Simulation summary

Q: What does r²SCAN give for Pd2Y5Sb (space group I4/mcm)?
A: The volume is 26 Å³ per atom.

Task: estimate the GGA-PBE result for RbMnF4 (space group P2).
Answer: volume 18 Å³ per atom
When RbMnF4 (P21/c) is measured, the volume is 15.33 Å³/atom (293 K, diffraction).

Q: What does r2SCAN+rVV10 give for V3NaSe4 (space group C2/m)?
A: The volume is 19 Å³ per atom.

Task: estimate the r²SCAN result for Ga2MnSrGe (space group P4/nmm).
Answer: volume 21 Å³ per atom

Task: estimate the GGA-PBE result for InLiS2 (space group R32).
Answer: volume 29 Å³ per atom
Experiment gives InLiS2 (Pna21) a volume of 22.43 Å³/atom (diffraction).

Q: What does r²SCAN give for SrZn2 (space group Fd-3m)?
A: The volume is 22 Å³ per atom.
Experiment gives SrZn2 (Imma) a volume of 24.28 Å³/atom (diffraction).

Task: estimate the r²SCAN result for SrB8O7N4 (space group P1).
Answer: volume 11 Å³ per atom

Q: What does GGA-PBE give for NbBr4 (space group C2/m)?
A: The volume is 37 Å³ per atom.

Task: estimate the r²SCAN result for Al4CaNa (space group P6_3mc).
Answer: volume 21 Å³ per atom

Q: What does GGA-PBE give for ScCo2TmO6 (space group Pmc2_1)?
A: The volume is 10 Å³ per atom.

Q: What does r²SCAN give for SiP2O7 (space group P6_3/m)?
A: The volume is 12 Å³ per atom.
In the lab, SiP2O7 (P21/c) shows a volume of 10.88 Å³/atom (diffraction).

Q: What does r²SCAN give for BaBeSi2O6 (space group Cc)?
A: The volume is 18 Å³ per atom.

Task: estimate the r²SCAN result for NaPbO4B (space group Pnma).
Answer: volume 13 Å³ per atom

Q: What does r²SCAN give for Eu2HBO5 (space group P1)?
A: The volume is 12 Å³ per atom.

Q: What does GGA-PBE give for BaTe (space group P6_3/mmc)?
A: The volume is 44 Å³ per atom.
In the lab, BaTe (Fm-3m) shows a volume of 42.62 Å³/atom (diffraction).

Q: What does r²SCAN give for PrMg2PdSn (space group I4/mmm)?
A: The volume is 23 Å³ per atom.

Q: What does r²SCAN give for Sn (space group Pmma)?
A: The volume is 37 Å³ per atom.
As measured, Sn (I41/amd) has a volume of 27.06 Å³/atom (298 K, diffraction).

Q: What does r²SCAN give for LiRhS2 (space group R-3m)?
A: The volume is 16 Å³ per atom.

Task: estimate the r²SCAN result for wurtzite GaAs.
Answer: volume 23 Å³ per atom
In the lab, GaAs (F-43m) shows a volume of 22.59 Å³/atom (diffraction).

Task: estimate the GGA-PBE result for OsNi4ReTa4 (space group P4/mmm).
Answer: volume 14 Å³ per atom

Q: What does r²SCAN give for AgNbSe2 (space group P63mc)?
A: The volume is 21 Å³ per atom.

Task: estimate the r2SCAN+U result for NiRb4O5 (space group P-1).
Answer: volume 21 Å³ per atom

Q: What does r²SCAN give for double perovskite InNaCs2F6?
A: The volume is 18 Å³ per atom.
Measurements on it find a volume of 17.65 Å³/atom (diffraction).

Q: What does r²SCAN give for AlOHF2 (space group C2/c)?
A: The volume is 9 Å³ per atom.

Q: What does HSE give for Li2SiF6 (space group P4_2/m)?
A: The volume is 11 Å³ per atom.

Task: estimate the r2SCANh result for Ag3F8 (space group P2_1/c).
Answer: volume 14 Å³ per atom
In experiments on Ag3F8 (P21/c), the volume is 13.71 Å³/atom (diffraction).

Q: What does r2SCAN+rVV10 give for Si3O7H2 (space group C2)?
A: The volume is 11 Å³ per atom.

Task: estimate the r2SCAN+rVV10 result for Mo2SnPbS6 (space group Pc).
Answer: volume 21 Å³ per atom

Task: estimate the GGA-PBE result for In3Pd5 (space group Pbam).
Answer: volume 17 Å³ per atom
As measured, it has a volume of 16.35 Å³/atom (diffraction).

Task: estimate the r2SCAN+U result for Mn7Ni5F24 (space group P312).
Answer: volume 12 Å³ per atom

Q: What does PBE0 give for SrMgHf2O6 (space group R3)?
A: The volume is 13 Å³ per atom.

Task: estimate the r2SCAN+U result for BaLaBiMnO6 (space group P-1).
Answer: volume 14 Å³ per atom